LuNiSi$_3$ in #65; MS2; longitudinal speed of sound 6.15 km/s; transverse speed of sound 3.64 km/s; Debye temperature 480 K
mercury chromium selenide in #227; rVV10; longitudinal speed of sound 3.89 km/s; transverse speed of sound 1.87 km/s; Debye temperature 217 K; vs lab value: Debye temperature 540 K (spinel, high temperature range)
sodium bromate in #198; BLYP; longitudinal speed of sound 3.70 km/s; transverse speed of sound 2.16 km/s; Debye temperature 280 K; vs lab value: longitudinal speed of sound 3.954 km/s (cubic, single crystal, 298 K, Hill average of single-crystal constants, adiabatic, ultrasonic pulse), transverse speed of sound 2.235 km/s (cubic, single crystal, 298 K, Hill average of single-crystal constants, adiabatic, ultrasonic pulse), Debye temperature 247 K
hexagonal close-packed rhenium; r2SCAN; longitudinal speed of sound 5.48 km/s; transverse speed of sound 2.94 km/s; Debye temperature 398 K; vs lab value: longitudinal speed of sound 5360 m/s (hcp, 293 K), transverse speed of sound 2.89 km/s (polycrystal), Debye temperature 415 K (calorimetric, low-temperature specific heat)
chalcopyrite ZnGeAs2 in I-42d; rev-vdW-DF2; longitudinal speed of sound 4.64 km/s; transverse speed of sound 2.69 km/s; Debye temperature 310 K; vs lab value: transverse speed of sound 2.73 km/s, Debye temperature 263 K (from elastic constants)
LuNiC$_2$ in #38; OFR2; longitudinal speed of sound 5.84 km/s; transverse speed of sound 3.36 km/s; Debye temperature 490 K; vs lab value: LuNiC2 (monoclinic CDW superstructure, Cm): Debye temperature 500 K (single crystal, calorimetric, low temperature specific heat)
HfRh in #221; LDA; longitudinal speed of sound 4.07 km/s; transverse speed of sound 1.21 km/s; Debye temperature 133 K; vs lab value: HfRh (phase not stated): Debye temperature 270 K (calorimetric, annealed 3 h at 1600 °C, low-temperature specific heat)
Gd3Ga5O12 in Ia-3d; vdW-DF3-opt2; longitudinal speed of sound 6.18 km/s; transverse speed of sound 3.37 km/s; Debye temperature 489 K; vs lab value: longitudinal speed of sound 6.4 km/s (garnet, single crystal, 293 K, Hill average of single-crystal constants, adiabatic, ultrasonic pulse), transverse speed of sound 3.528 km/s (garnet, single crystal, 293 K, Hill average of single-crystal constants, adiabatic, ultrasonic pulse), Debye temperature 520 K
yttrium barium copper oxide in #47; rVV10; longitudinal speed of sound 5.57 km/s; transverse speed of sound 2.99 km/s; Debye temperature 412 K; vs lab value: longitudinal speed of sound 4.2 km/s (ceramic, 300 K), transverse speed of sound 2.6 km/s (ceramic, 300 K), Debye temperature 383 K (calorimetric, from T^3 term at 6-12 K; oxygen-deficient, O7-δ)
Heusler LiPd$_2$Ge in #225; PBEsol; longitudinal speed of sound 4.54 km/s; transverse speed of sound 1.91 km/s; Debye temperature 251 K; vs lab value: Debye temperature 244 K (from the heat capacity's T³ term, on a polycrystal)
Ti2CS in P63/mmc; r2SCAN; longitudinal speed of sound 8.99 km/s; transverse speed of sound 5.50 km/s; Debye temperature 778 K; vs lab value: longitudinal speed of sound 8200 m/s (polycrystal), transverse speed of sound 5200 m/s (polycrystal), Debye temperature 745 K (hexagonal 211 MAX phase, ceramic, 300 K, from elastic constants, ultrasonic time-of-flight)
triiron silicide in #225; revPBE+D3; longitudinal speed of sound 7.03 km/s; transverse speed of sound 3.88 km/s; Debye temperature 577 K; vs lab value: Debye temperature 477 K
zinc-blende gallium phosphide in #216; RPBE; longitudinal speed of sound 5.94 km/s; transverse speed of sound 3.57 km/s; Debye temperature 421 K; vs lab value: longitudinal speed of sound 6.32 km/s (298 K), transverse speed of sound 3.75 km/s, Debye temperature 446 K (300 K)
Mn$_3$Sn in #194; r2SCAN+D3; longitudinal speed of sound 4.24 km/s; transverse speed of sound 2.44 km/s; Debye temperature 318 K
clathrate-I Ba$_4$Cu$_3$Ge$_{20}$; r2SCAN+D4; longitudinal speed of sound 4.31 km/s; transverse speed of sound 2.37 km/s; Debye temperature 278 K; vs lab value: Debye temperature 258 K (clathrate, single crystal, single-crystal X-ray diffraction)
filled skutterudite CaFe$_4$Sb$_{12}$; optB86b-vdW; longitudinal speed of sound 4.54 km/s; transverse speed of sound 2.59 km/s; Debye temperature 300 K